- InAlSb2 in P3m1: r²SCAN cell volume per atom 32.3 Å3/atom
- SrSnO₃ (strontium stannate) in P6₃mc, No. 186, at a pressure of 15 GPa: HSE cell volume per atom 13.3 Å3/atom; vs observed: SrSnO3 (Pnma) at ambient pressure: volume = 13.13 Å³/atom (diffraction)
- In₅AgLa in P4/mmm, No. 123: HSE cell volume per atom 26.0 Å3/atom
- NiFeZr₄Sb₂ in Pm, No. 6: N12 cell volume per atom 19.1 Å3/atom
- SnPtLi in F4̄3m, No. 216: GGA-PBEsol cell volume per atom 19.2 Å3/atom
- cubic perovskite barium bismuthate, at a pressure of 6 GPa: TM cell volume per atom 16.0 Å3/atom; vs observed: BaBiO3 (C2/m) at ambient pressure: volume = 16.35 Å³/atom (diffraction)
- CaMg in Pm3̄m, No. 221: BLYP cell volume per atom 31.6 Å3/atom
- C8H10 in P21/c: r2SCAN+D3(BJ) cell volume per atom 8.5 Å3/atom; vs observed: volume = 9.18 Å³/atom (160 K, diffraction)
- ordered AlGaS₂.₅Se₀.₅ in C2, No. 5: SCAN cell volume per atom 18.1 Å3/atom
- LaCa₂AsO₆ in P2₁/c, No. 14: MACE-MPA-0 (machine-learned potential) cell volume per atom 13.4 Å3/atom
- LaPdInGa2 in Imm2, +1.5% biaxial strain in the (100) plane: GGA-PBEsol cell volume per atom 21.4 Å3/atom
- C₂N₂O₆Se₂ in C2/c, No. 15: HSE06+D3 cell volume per atom 14.5 Å3/atom